- ordered Ba0.5Sr0.5Ge (Pmc21), neutral Sr-site vacancy, relative to the pure elements, supercell of 32 atoms: SevenNet-0 (machine-learned potential) formation energy 1.59 eV
- Co2IrCr (Cmcm), (001) face, film 6.0 angstroms in thickness: DFT (PBEsol) (remark: doubtful) magnetic moment 0.28 μ_B/atom
- chalcopyrite CdSiAs2: DFT (PBEsol) E_f -0.10 eV/atom; vs expt.: formation enthalpy -74.5 kJ/mol
- InAu4Sr (F-43m), K substitutional on Sr, with 25% potassium: BEEF-vdW density of states N(E) averaged over approximately E_F ± 0.4 eV 0.497 states/eV per atom
- Rh3Mn2Ge (Cmmm), (010) face, film 6.4 angstroms in thickness: hybrid DFT (HSE06) magnetic moment 1.65 μ_B/atom
- Ca5SrS6 (C2/m), (010) face, film 6.0 angstroms in thickness: hybrid DFT (HSE06) average distance from each atom to its closest neighbor 2.819 Å, slab thickness between the outermost nuclei 4.119 Å, shortest interatomic distance d_min 2.775 Å
- AlCuPtY3Mg3 (P3), neutral Pt antisite on the Mg site, 27-atom supercell: DFT (r2SCAN) average outward displacement of the defect's nearest neighbors -0.084 Å, maximum host-atom displacement 0.276 Å
- α-Sr3P2O8 (R-3m): DFT (PBEsol) V/N 12.6 Å³ per atom; vs expt.: volume 12.76 Å³/atom (diffraction)
- In4BiTe3 (I4/mmm), I substituting for Te (site 1 of 2), 1 in 12: DFT (PBEsol) density of states N(E) averaged over approximately E_F ± 0.4 eV 0.382 states/eV per atom
- M'-type TaLuO4, Hf substitutional on Lu, substituted fraction x = 1/4: DFT (PBEsol) computed widest band gap in the vicinity of the Fermi level 3.443 eV, computed energy gap between occupied and unoccupied states 0.019 eV
- TiZrHfSe6 (Cm): HSE06+D3 average distance from Zr to its 6 nearest neighbors 2.670 Å, average distance from Hf to its 6 nearest neighbors 2.650 Å
- Pt2TiMgSr (I-4m2), (100) face, film 8.5 angstroms in thickness: DFT (r2SCAN) E_vac − E_F 3.30 eV
- GdSF (P4/nmm): Hartree-Fock maximum site-projected spin moment 7.027 Bohr magnetons
- ordered In0.125Ga0.875Te0.375Se0.625 (P3m1), P substitutional on Se (site 3 of 5), substituted fraction x = 1/15: HSE06+D3(BJ) (remark: doubtful: it includes the strain energy of another functional's geometry) energy of substitution 1.64 eV
- AlCoGe (P4/nmm), (100) face, film 7.8 angstroms in thickness: SOGGA density of states N(E) averaged over approximately E_F ± 0.2 eV 0.664 states/eV per atom, maximum site-projected spin moment 0.000 Bohr magnetons
- zinc-blende BeSe (F-43m), I substituting for Se, 12.5% I: DFT (r2SCAN) lattice constant a 5.244 Å, average of the 4 shortest interatomic distances from the doping site 2.666 Å, ΔV_atom/V_atom 4.833 %
- Pt4BaSi4 (I4/m), (100) face, film 4.2 angstroms in thickness: DFT (r2SCAN) density of states N(E) averaged over approximately E_F ± 0.2 eV 0.532 states/eV per atom
- InZrSc2 (I-4m2): DFT-LDA (remark: doubtful: it includes the strain energy of another functional's geometry) E_f -0.27 eV/atom
- MnTaTi2 (P4/mmm), (110) face, film 4.2 angstroms in thickness: DFT (PBEsol) specific surface energy 2.29 J/m2
- RhTa2C (R-3m), neutral Ta-site vacancy, 28-atom supercell: DFT (r2SCAN) density of states N(E) averaged over approximately E_F ± 0.4 eV 0.529 states/eV per atom
- NiSi2 (I4/mmm), Al substituting for Ni, under -0.75% of biaxial strain in the (001) plane, 1 in 8: DFT (PBEsol) density of states N(E) averaged over approximately E_F ± 0.4 eV 0.309 states/eV per atom
- SnTiHf2S8 (C2/m): DFT (r2SCAN) (remark: doubtful) electron band mass 0.62 m_e
- AlB7N4P4 (Cm), 2D form, number of layers: 1: r2SCAN+D3(BJ) density of states N(E) averaged over approximately E_F ± 0.2 eV 0.048 states/eV per atom
- Ag2CO3 (P-6), Ge substituting for C (site 3 of 3), 1 in 6: DFT (r2SCAN) computed widest band gap in the vicinity of the Fermi level 0.729 eV, computed energy gap between occupied and unoccupied states 0.729 eV; vs expt.: undoped Ag2CO3 (monoclinic, P21/m): band gap 2.36 eV (powder, UV-vis diffuse reflectance)
- half-Heusler ZnLiAs (F-43m), (110) face, film 4.2 angstroms in thickness: DFT (r2SCAN) computed VBM–CBM gap 1.76 eV; vs expt.: bulk ZnLiAs (F-43m): band gap 1.51 eV (300 K, optical absorption edge)
- α-SnS: r2SCAN+rVV10 directionally averaged hole effective mass (harmonic mean) 0.378 m_e; vs expt.: hole mass 0.95 m_e (orthorhombic, density-of-states)
- NiPdPtCr (F222), neutral Ni antisite on the Pt site, 32-atom supercell: rMS-RPBEl (remark: doubtful) density of states N(E) averaged over approximately E_F ± 0.4 eV 0.966 states/eV per atom, total magnetic moment per cell 0.001 Bohr magnetons, maximum site-projected spin moment 2.868 Bohr magnetons
- chalcopyrite GaCuTe2 (I-42d), Sn substitutional on Te, substituted fraction x = 1/16: DFT (r2SCAN) energy of substitution 1.60 eV
- Pd6CuZn2 (Fmmm): PET-OMAD-S (machine-learned potential) frequency of the lowest Γ-point optical mode (negative values denote imaginary frequencies) 97.61 1/cm
- Ti2Si (I4/mcm), (100) surface, 9.1 Å film: HSE12s E_vac − E_F 2.80 eV
- SnClBr (Pnma), neutral Sn-site vacancy, 24-atom supercell: DFT-LDA (remark: doubtful) computed widest band gap in the vicinity of the Fermi level 1.239 eV
- WMo2SnS8 (P3m1), neutral S vacancy (site 3 of 8), 36-atom cell, from the pure elements: hybrid DFT (HSE06) (remark: doubtful: it includes the strain energy of another functional's geometry) formation energy -1.04 eV